[r2SCAN+rVV10] PbSiO₃ (space group R-3, No. 148): volume = 14.1 Å³ per atom [experiment: PbSiO3 (P2/c): volume 14.79 Å³/atom (diffraction)]